{"compound": "MnSi₂", "space_group": "No. 225", "method": "MACE-MPA-0 (machine-learned potential)", "remark": "without LO-TO splitting", "top optical phonon [cm-1]": 170}
{"compound": "ordered Mg₀.₅Zn₀.₅S", "space_group": "No. 156", "system": "+2.4% equibiaxial strain in (0001)", "method": "DFT-HSE06", "calculated smallest direct gap [eV]": 3.423}
{"compound": "ZrSi", "space_group": "No. 216", "method": "DFT-r2SCAN", "volume [Å³/atom]": 28.3, "expt.": "ZrSi (Cmcm): volume = 17.49 Å³/atom (diffraction)"}
{"compound": "ZnS", "space_group": "No. 156", "system": "+2.4% equibiaxial strain in (0001)", "method": "r2SCAN-L", "calculated smallest direct gap [eV]": 2.230, "expt.": "unstrained ZnS (zincblende, F-43m): band gap = 3.54 eV (300 K, direct)"}
{"compound": "Ti₃Zn", "space_group": "No. 223", "method": "DFT-PBEsol", "bulk modulus [GPa]": 123}
{"compound": "spinel Mg₂GeO₄", "method": "mBJ", "calculated band gap [eV]": 5.37, "expt.": "Mg2GeO4 (spinel, Fd-3m): optical gap = 5.1 eV (film, spectroscopic ellipsometry)"}
{"compound": "Pt₅Si", "space_group": "No. 2", "method": "PET-OMAD-S (machine-learned potential)", "volume [Å³/atom]": 14.7}
{"compound": "KTaF₆", "space_group": "No. 148", "method": "DFT-PBEsol", "lowest optical phonon at the zone centre (negative if imaginary) [cm⁻¹]": 20.37, "mean electronic relative permittivity": 1.731, "long-wavelength refractive index (mean over directions)": 1.316, "birefringence (extraordinary less ordinary index)": 0.000}